{"compound": "cesium diuranate", "space_group": "#12", "system": "under biaxial strain of +1.5% in the (001) plane", "method": "PET-OMat-S (machine-learned potential)", "mean atomic volume [Å3/atom]": 21}
{"compound": "C10H8Cl2CuI2N2", "space_group": "#2", "system": "+1.5% axial strain in the [100] direction", "measured": "unstrained C10H8Cl2CuI2N2 (P-1): volume = 13.66 Å³/atom (120 K, diffraction)", "method": "r2SCAN+D3(BJ)", "mean atomic volume [Å3/atom]": 14}
{"compound": "CrPd2Ag", "space_group": "P4/mmm", "system": "at 16 GPa", "method": "rVV10", "mean atomic volume [Å3/atom]": 14}
{"compound": "Ca3Ga3O14SbSi2", "space_group": "#150", "method": "r2SCAN meta-GGA", "mean atomic volume [Å3/atom]": 12}